C15 ScAl2, pressurized to 2.5 GPa by DFT (PBEsol) (remark: without LO-TO splitting) → top zone-centre optical mode 494 cm⁻¹
tetragonal SiC3 [P-4m2] by DFT (PBEsol) (remark: without LO-TO splitting) → top zone-centre optical mode 1055 cm⁻¹
orthorhombic TlAlPAs [Pmn21] by PET-OMat-S (machine-learned potential) (remark: without LO-TO splitting) → top zone-centre optical mode 392 cm⁻¹
triclinic SiGe [P1], pressurized to 5 GPa by Tersoff (force field) (remark: doubtful: it relaxed to a cell whose proportions differ from the given one's by over 8%; without LO-TO splitting) → top zone-centre optical mode 573 cm⁻¹; vs experiment: Si0.5Ge0.5 (diamond-type random alloy, Fd-3m): highest zone-centre phonon = 490 cm⁻¹ (film, 300 K, Raman scattering)
monoclinic CuGaSSe [Cc], (001)-plane biaxial strain: +1.5%, cell clamped out of plane by DFT (PBE) (remark: without LO-TO splitting) → top zone-centre optical mode 301 cm⁻¹
monoclinic Pt4GeSi3 [Pm] by SevenNet-0 (machine-learned potential) (remark: without LO-TO splitting) → top zone-centre optical mode 361 cm⁻¹
orthorhombic AuAg2Sb3 [Fmm2] by MACE-MPA-0 (machine-learned potential) (remark: without LO-TO splitting) → top zone-centre optical mode 142 cm⁻¹
trigonal NbMo2 [P-3m1], under biaxial strain of +2.4% in the (0001) plane by r2SCAN meta-GGA (remark: without LO-TO splitting) → top zone-centre optical mode 222 cm⁻¹